Experiment gives Te (P3121) a volume of 33.94 Å³/atom (diffraction). With DFT (LDA), we obtain for monoclinic tellurium [C2/m] a cell volume per atom of 31.4 A^3/atom.
Calculations on trigonal AlInSb₂ [P3m1] (-1.5% biaxial strain in the (0001) plane) with DFT (LDA) yield an electron effective mass m* of 0.03 m₀.
With DFT-PBEsol, we obtain for tetragonal Ga₂S₂Te [I4₁md] (remark: doubtful) a hole effective mass (harmonic mean over directions) of 0.492 m₀.
With DFT-r2SCAN, we obtain for alpha-pearl ash [P6₃/mmc] (+3% uniaxial strain along [0001]) a strain energy of 0.544 meV per atom and a σ_uniaxial (tensile > 0) of 0.535 GPa.
Experiment gives ZnS (F-43m) a highest zone-centre phonon of 277.5 cm⁻¹ (16 K, Raman scattering). Calculations on wurtzite zinc(II) sulfide (started as wurtzite) with DFT-r2SCAN (remark: without LO-TO splitting) yield a highest Γ-point phonon frequency of 340 1/cm.
With DFT (LDA), we obtain for SrCuOS [Pm] (-3% uniaxial strain along [100], other dimensions held) an average DOS within approximately ±0.2 eV of the Fermi level of 0.350 states/eV per atom and a σ_uniaxial (tensile > 0) of -3.080 GPa.
Calculations on monoclinic LuGa₃O₆ [Cm] with DFT-PBE yield an electron effective mass m* of 0.25 m₀.
Calculations on cubic TaScC₂ [Fd3̄m] with DFT-PBEsol yield a D_calc of 9.076 g/cm3, a mean nearest-neighbour (NN) spacing of 2.232 angstrom and a unit-cell parameter a of 9.011 angstrom.